First-principles data

Al5N2PAs2 (space group R3m), R3m order with 40% unlike pairs by MACE-MPA-0 (machine-learned potential) => volume per atom 17.1 A^3/atom
BaTiPb$_2$O$_6$ (space group P4mm, tetragonal) by DFT-HSE06 => volume per atom 14.7 A^3/atom
Ag$_2$Se (space group Cmcm, orthorhombic) by DFT-r2SCAN => volume per atom 22.9 A^3/atom [experiment: Ag2Se (P212121): volume = 19.86 Å³/atom (290 K, diffraction)]
langasite-type Ca$_3$Ga$_3$Si$_2$TaO$_{14}$ by MACE-MPA-0 (machine-learned potential) => volume per atom 12.8 A^3/atom [experiment: volume = 12.34 Å³/atom (293 K, diffraction)]